Calculated properties

Task: estimate the r2SCAN meta-GGA result for the zirconium tin oxide Zr3SnO8 [Cmmm].
Answer: volume 12.7 Å³/atom

Task: estimate the r2SCAN meta-GGA result for the praseodymium cobalt antimonide PrCoSb2 [P4/nmm].
Answer: volume 24.1 Å³/atom

Q: What does r²SCAN+rVV10 give for the La-Sc-Au compound LaSc4Au5 [P4/mmm]?
A: The volume is 20.3 Å³/atom.

Task: estimate the r2SCAN meta-GGA result for the lanthanum silicide La2Si3 [P-1].
Answer: volume 24.2 Å³/atom

Q: What does r²SCAN+rVV10 give for the yttrium molybdenum boride YMoB4 [Pbam]?
A: The volume is 10.6 Å³/atom.
In the lab, it shows a volume of 10.51 Å³/atom (diffraction).

Q: What does r²SCANh give for Co8RuGe8Te7 [P1]?
A: The volume is 17.4 Å³/atom.

Task: estimate the r2SCAN meta-GGA result for the calcium nickel germanide Ca3Ni2Ge7 [Cmmm].
Answer: volume 18.8 Å³/atom

Q: What does r2SCAN meta-GGA give for the yttrium vanadium oxide Y3VO6 [R-3]?
A: The volume is 13.6 Å³/atom.

Q: What does r²SCANh give for Ag16MgZn7Si8Se32 [I-4]?
A: The volume is 24.2 Å³/atom.

Q: What does r2SCAN meta-GGA give for the Sc-W-Rh compound ScW23Rh48 [Pm] (no spin)?
A: The volume is 14.3 Å³/atom.

Q: What does r2SCAN meta-GGA give for cubic calcium metasilicate perovskite [Pm-3m]?
A: The volume is 9.1 Å³/atom.
In experiments on CaSiO3 (P-1), the volume is 12.18 Å³/atom (diffraction).

Q: What does r2SCAN meta-GGA give for cesium dicyanamide (CsC2N3) [Pbcm]?
A: The volume is 20.8 Å³/atom.

Task: estimate the r2SCAN meta-GGA result for the Mn-Fe compound Mn13Fe3 [Amm2].
Answer: volume 13.5 Å³/atom

Task: estimate the r²SCAN+U result for Ca3Fe12CrTi16O48 [P1].
Answer: volume 10.5 Å³/atom

Q: What does r2SCAN meta-GGA give for the calcium aluminum silicide CaAl2Si2 [P-3m1]?
A: The volume is 21.1 Å³/atom.
In experiments on it, the volume is 21.11 Å³/atom (diffraction).

Task: estimate the HSE06 hybrid DFT result for the lanthanum vanadium oxide La3VO6 [Cmc21].
Answer: volume 15.9 Å³/atom

Q: What does r2SCAN meta-GGA give for the Ta-Ni-Cu compound Ta4Ni9Cu3 [Pmm2]?
A: The volume is 12.2 Å³/atom.

Task: estimate the r2SCAN meta-GGA result for ReGaGe [I4mm].
Answer: volume 14.4 Å³/atom

Task: estimate the r2SCAN meta-GGA result for Rb2CuTaS4 [Fddd].
Answer: volume 28.6 Å³/atom
Experiment gives it a volume of 28.19 Å³/atom (diffraction).

Q: What does r2SCAN meta-GGA give for RbKCl2 [R-3m]?
A: The volume is 33.6 Å³/atom.

Task: estimate the r2SCAN meta-GGA result for CsCl-type iron rhodium.
Answer: volume 13.4 Å³/atom
Experiment gives it a volume of 13.41 Å³/atom (diffraction).

Task: estimate the vdW-DF3-opt2 result for Sb2Se2S [R-3m].
Answer: volume 25.9 Å³/atom

Task: estimate the r2SCAN meta-GGA result for the rubidium lithium magnesium oxide RbLiMgO2 [C2/m] (no spin).
Answer: volume 14.3 Å³/atom

Task: estimate the r2SCAN meta-GGA result for the cesium zinc sulfide Cs2Zn3S4 [Ibam].
Answer: volume 25.8 Å³/atom

Task: estimate the DFT (PBEsol) result for the palladium tin antimonide Pd6SnSb [P4/mmm].
Answer: volume 15.8 Å³/atom

Task: estimate the r²SCAN+rVV10 result for the magnesium indium sulfide Mg3In2S6 [R3].
Answer: volume 24.4 Å³/atom

Q: What does r²SCAN+rVV10 give for AgIn2Te4 [R-3m] (no spin)?
A: The volume is 28.3 Å³/atom.

Task: estimate the r2SCAN meta-GGA result for the Y-Ni-Pb compound YNiPb [Pnma].
Answer: volume 21.1 Å³/atom

Q: What does r2SCAN meta-GGA give for the Mn-Fe-Al compound Mn2Fe3Al3 [Immm]?
A: The volume is 13.1 Å³/atom.

Q: What does DFT (PBEsol) give for Nb5Si3B [P63/mcm]?
A: The volume is 14.5 Å³/atom.

Task: estimate the r2SCAN meta-GGA result for La3Ni [Pnma].
Answer: volume 30.5 Å³/atom

Q: What does r2SCAN meta-GGA give for the niobium carbide Nb3C2 [R-3m]?
A: The volume is 13.0 Å³/atom.